Calculated properties

tetragonal NiCaSi (space group P4/nmm) / r2SCAN+rVV10 / calculated band gap 0.0 eV
trigonal Al2MgSi2C4 (space group P-3m1) / HSE / calculated least direct gap 3.79 eV
monoclinic HfTe3 (space group P21/m) / r2SCAN+rVV10 / density 8.00 g/cm³ / energy above competing phases 13 meV/atom / cohesive energy 4.28 eV/atom / states at Fermi level 0.30 per eV per atom
cubic Pd2NiLi (space group Fm-3m) / r²SCAN / largest atomic moment 1.17 μB / magnetisation 0.31 T / size of the spin polarisation at Fermi level 68 %
(As4S5)(As4OS5) (space group Cm), no spin / r2SCAN+D4 / formation energy -0.2 eV per atom
trigonal ZnLuLiAs2 (space group P3m1) / r²SCAN / net magnetic moment 0.0 μB per atom
orthorhombic SnKI3 (space group Pnma) / DD-r2SCANH with spin-orbit coupling / calculated band gap 1.6 eV
rhombohedral Pd3Ca5Sb2 (space group R-3m) / r2SCAN+rVV10 / formation energy -0.8 eV per atom
monoclinic LiSbO2 (space group C2/c) / DD-r2SCANH with spin-orbit coupling / calculated band gap 3.8 eV
orthorhombic FeCaRb2F6 (space group Immm) / r2SCAN+U / formation energy -3.3 eV per atom
orthorhombic Bi2AuAgBa2 (space group Pmmn) / r²SCAN / volume 33 Å³ per atom
hexagonal PtThH6 (space group P-6) / r²SCAN / volume 9 Å³ per atom
monoclinic MnLiO2 (space group C2/c) / r²SCAN / density 4.27 g/cm³ / energy above competing phases 25 meV/atom / cohesive energy 4.78 eV/atom [experimental value: MnLiO2 (orthorhombic, Pmmn): density 4.2 g/cm³]
tetragonal GaCsCl4 (space group I-42m) / GGA-PBE / formation energy -1.6 eV per atom
rhombohedral CoLaO3 / the learned potential PET-OMATPES, at its own relaxed structure and not DFT's / volume in a learned potential, at its own relaxed structure 11.15 Å³ per atom / formation energy in a learned potential, at its own relaxed structures -2.549 eV per atom / energy above rivals in a learned potential, at its own relaxed structures -21 meV per atom [experimental value: formation enthalpy -1232 kJ/mol (powder, 298.15 K, acid solution calorimetry); CoLaO3 (Pm-3m): volume 11.15 Å³/atom (diffraction)]
tetragonal Re4EuB4 (space group P42212) / GGA-PBE / formation energy -0.3 eV per atom
cubic Zn3Li2 (space group P4132) / r²SCAN / density 5.10 g/cm³ / cohesive energy 1.65 eV/atom / states at Fermi level 0.21 per eV per atom
monoclinic CrCuO4 (space group C2/c) / r2SCAN+U / volume 14 Å³ per atom
monoclinic W2LuLiO8 (space group P2/c) / r²SCAN / volume 12 Å³ per atom
YFe(BO3)2 (space group R-3) / GGA-PBE / largest atomic moment 3.86 μB / magnetisation 0.00 T / lead of parallel spins over the best other order -22 meV per magnetic atom
monoclinic ReNbO4Cl4 (space group Cm) / r²SCAN / density 3.71 g/cm³ / energy above competing phases -6 meV/atom / cohesive energy 4.75 eV/atom
tetragonal PtRhCr2 (space group P4/mmm) / GGA-PBE / largest atomic moment 2.26 μB / magnetisation 0.00 T / size of the spin polarisation at Fermi level 0.0 % / lead of parallel spins over the best other order -225 meV per magnetic atom
Er3O4Br (space group Cmcm) / GGA-PBE / formation energy -3.4 eV per atom
rhombohedral Sc2CF2 (space group R-3m) / r2SCAN+rVV10 / calculated excess of a free layer's least direct gap over its band gap 0.44 eV / depth of a free layer's highest filled level below the vacuum's 4.99 eV / step in the vacuum level across a free layer 0.00 eV / calculated excess of a free layer's band gap over the crystal's 0.07 eV / net moment of a free layer 0 μB per nm²
trigonal AuAgMg (space group P3m1) / r²SCAN / volume 17 Å³ per atom
Mn2ScWO6 (space group P1) / r2SCAN+U / formation energy -2.5 eV per atom
monoclinic MnSb2Se4 (space group C2/m) / r²SCAN / formation energy -0.5 eV per atom
tetragonal GaZn2CuTe4 (space group I-42m) / GGA-PBEsol / density 5.88 g/cm³
cubic Mn2CsF6 (space group Fd-3m) / GGA-PBE / formation energy -2.6 eV per atom
monoclinic Na2K2TeO5 (space group C2) / r2SCAN+rVV10 / calculated band gap 2.4 eV
tetragonal AuBi2NdO4 (space group P4/mmm) / r²SCAN / formation energy -1.8 eV per atom
orthorhombic Y3SbTe2Cl2 (space group Cmmm) / r2SCAN+rVV10 / exfoliation energy 13.2 meV/Å²